Calculated properties

## monoclinic NbO2 (niobium dioxide) (space group C2/m, #12)
DFT-PBE results
volume: 13.8 Å³ per atom
expt.: NbO2 (I41/a): volume = 11.69 Å³/atom (diffraction)

## cubic LiGd (space group Pm-3m, #221)
DFT-PBEsol results
volume: 25.0 Å³ per atom

## tetragonal GaAlLi2I8 (space group I-42m, #121)
PBE+D3(BJ) results
volume: 33.8 Å³ per atom

## triclinic Li8Se3SO16 (space group P1, #1)
SevenNet-0 (machine-learned potential) results
volume: 13.3 Å³ per atom

## orthorhombic Ta2O5 (tantalum pentoxide) (space group Pmmn, #59)
SevenNet-0 (machine-learned potential) results
volume: 14.2 Å³ per atom
expt.: Ta2O5 (Pmmm): volume = 12.73 Å³/atom (diffraction)

## Td-tantalum iridium telluride
PBE+D3(BJ) results
volume: 25.3 Å³ per atom

## monoclinic LaScO3 (lanthanum scandate) (space group P2_1/m, #11)
DFT-PBE results
volume: 16.2 Å³ per atom
expt.: LaScO3 (Pnma): volume = 13.31 Å³/atom (diffraction)

## TaNbC (space group P3m1)
DFT-PBE results
volume: 14.1 Å³ per atom

## zinc-blende GaP (space group F-43m)
PBE+D3(BJ) results
volume: 20.7 Å³ per atom
expt.: volume = 20.24 Å³/atom (diffraction)

## orthorhombic GeSiO4 (space group Cmmm, #65)
vdW-DF-cx results
volume: 8.8 Å³ per atom

## chalcopyrite copper gallium sulfide
DFT-PBEsol results
volume: 18.6 Å³ per atom
expt.: volume = 18.72 Å³/atom (diffraction)

## orthorhombic TiNb3O8 (space group Cmmm, #65)
DFT-r2SCAN results
volume: 11.5 Å³ per atom